First-principles data

Crystal  Symmetry  System  Theory  Remark  Volume [Å³ per atom]  experimental value
SnSi3Ge4  P3m1  at 1.5 GPa  r2SCAN  -  22.6  -
MgTi2CSn  P4/mmm  -  SevenNet-0 (machine-learned potential)  -  15.8  -
CaScCu2Ge2  P-3m1  -  optB86b-vdW  -  18.0  -
B5P3AsSb  R3m  -  PET-OMat-S (machine-learned potential)  -  13.5  -
Pd9Al2Sn  P-3m1  -  PBEsol  -  14.8  -
NaBr  P42/mnm  -  r2SCAN  -  36.2  NaBr (Fm-3m): volume = 26.64 Å³/atom (diffraction)
TaNb3BC3  Cm  -  N12  -  10.7  -
Ca3SeC3  P-6m2  (0001) biaxial strain, ε = -1%  PBEsol  -  18.1  -
SrPtAs  P63/mmc  -  SCAN  -  23.3  -
B2 RuAl  Pm-3m  +1.5% biaxial strain in the (110) plane  PET-MAD-S 1.6 (machine-learned potential)  -  13.5  unstrained RuAl (Pm-3m): volume = 13.39 Å³/atom (diffraction)
AgAuZnSiSe4  I-4  -  HISS+SOC  -  23.8  -
HfIrCu  Cmcm  (010) biaxial strain, ε = -1.5%  PET-MAD-S 1.6 (machine-learned potential)  -  15.8  -
NaTlZnS2  C2/m  -  PBEsol  -  23.4  -
In2Al2PAs3  P-4m2  -  HSE06  -  24.9  -
ScPtIn  P-62m  -  r2SCAN  -  19.4  -
InAl3As3Sb  P3m1  -  LAK  -  26.8  -
Nb3Pd2  I4/mmm  -  HSE06  -  16.4  -
orthorhombic CuGeO3  -  -  r²SCAN+D3(BJ)  not the ground state  11.7  volume = 11.95 Å³/atom (diffraction)
CoAg5  P4/mmm  -  HSE06  -  17.0  -
Sn5Ge4Si3  Cm  -  PBEsol  -  26.6  -
AuCu I  -  uniaxial [100] strain of +1%  EAM (force field)  -  14.1  unstrained AuCu (P4/mmm): volume = 14.39 Å³/atom (diffraction)
TiNb6Ga  Amm2  -  r²SCAN+SOC  -  17.5  -
Mo3Rh2Pt  P3m1  -  r2SCAN  -  14.9  -
SbGaO2S  P4mm  -  HSE06  -  15.4  -
SrMgAg2Zn2  P-3m1  -  HSE03  -  22.5  -
Hg3NI3  Pm  -  HISS+SOC  -  30.9  -
NaN3  R-3m  -  WC  -  15.0  -
ordered Sn0.25Si0.25Ge0.5  Pmm2  at a pressure of 1.5 GPa  MS0  -  24.3  -
HfV2Rh9  P-3m1  (0001) biaxial strain, ε = +1.6%  HSE06  -  14.1  -
CsClF6  R-3m  uniaxial [11-20] strain of +2%  HISS  -  19.1  -
InGaAl2N4  Amm2  -  PET-OMAD-S (machine-learned potential)  -  11.9  -
MgZr6Al  P4/mmm  -  PET-OMat-S (machine-learned potential)  -  21.7  -